Calculated properties

At the r2SCAN+D3(BJ) level, C8H6N2O2S4 (P-1) (at a pressure of 0.5 GPa) shows an atomic volume of 11.8 Å^3/atom. Experiment gives C8H6N2O2S4 (P-1) at ambient pressure a volume of 12.81 Å³/atom (298 K, diffraction).
According to PBEsol, K3RbHgP2 (R3m) has an atomic volume of 36.0 Å^3/atom.